Simulation summary

formula & symmetry & system & method & theoretical band gap [eV] & expt. \\
\hline
ScCu$_4$P$_2$ & P4$_2$/mnm, tetragonal & - & MGGAC & 0.0 & - \\
Ba$_2$CaSe$_2$F$_2$ & P-4m2, tetragonal & - & HSE06 & 3.7 & - \\
silver(II) fluoride & Immm, orthorhombic & - & HSE06+D3(BJ) & 0.0 & AgF2 (alpha-AgF2, Pbca): band gap = 2.2 eV (ceramic, spectroscopic ellipsometry) \\
MoNi3 & Pmmn & +2.4% biaxial strain in the (010) plane, other dimensions held & HSE06 & 0.0 & - \\
SrMg$_2$Hg$_2$ & I4/mmm, tetragonal & (100) in-plane biaxial strain of +2.4%, no out-of-plane cell relaxation & HISS & 0.0 & - \\
B$_5$PAs$_3$Sb & R3m, rhombohedral & - & HSE06 & 1.1 & - \\
HfPt$_2$Se$_3$Te$_3$ & Cm, monoclinic & - & HSE06 & 0.5 & - \\
Ba$_2$PdHg$_3$Ga$_4$ & P-4m2, tetragonal & in the unit cell of Ba$_2$PdAu$_3$Ga$_4$ & PBEsol & 0.0 & - \\
C$_5$H$_5$NO$_3$ & Pnma, orthorhombic & - & mBJ & 4.7 & - \\
Hg$_5$S$_3$Se$_2$ & Cm, monoclinic & +2.4% [010] uniaxial strain, lateral dimensions fixed & vdW-DF-C09 & 0.0 & - \\
TiMoCo$_4$Ag$_2$ & P-4m2, tetragonal & - & r²SCAN+rVV10 & 0.0 & - \\
Al$_7$N$_2$P$_2$As$_3$ & Cm, monoclinic & - & RS-DDH & 1.6 & - \\